First-principles data

When trigonal SiC [P3m1, trigonal] (-2% [1-100] uniaxial strain) is calculated with GGA-PBEsol, the V/N is 10 A^3/atom. As measured, unstrained SiC (27-layer polytype, R3m) has a volume of 10.34 Å³/atom (diffraction).
When orthorhombic Cd5MgSTe5 [Pmm2, orthorhombic] is calculated with GGA-PBEsol, the V/N is 32 A^3/atom.
When tetragonal ZrS [P4/nmm, tetragonal] ((110) plane strained biaxially by -1.5%) is calculated with LAK, the V/N is 18 A^3/atom. In experiments on unstrained ZrS (P4/nmm), the volume is 19.88 Å³/atom (diffraction).
We ran rev-vdW-DF2 on trigonal Sn4ZrS10 [P-3m1, trigonal] and found that its V/N is 23 A^3/atom.
We ran PET-OMat-S+D3(BJ) (machine-learned potential) on tetragonal Al4C2SSe [I-4, tetragonal] and found that its V/N is 16 A^3/atom.
We ran MACE-MPA-0 (machine-learned potential) on orthorhombic Sr2PbSb2 [Cmc2_1, orthorhombic] and found that its V/N is 36 A^3/atom.
When ThPb [P4/mmm] is calculated with r2SCAN meta-GGA, the V/N is 30 A^3/atom. In experiments on ThPb (I41/amd), the volume is 29.15 Å³/atom (diffraction).
We ran r2SCAN meta-GGA on ScPb2TaO6 [P4/mcc] and found that its V/N is 13 A^3/atom.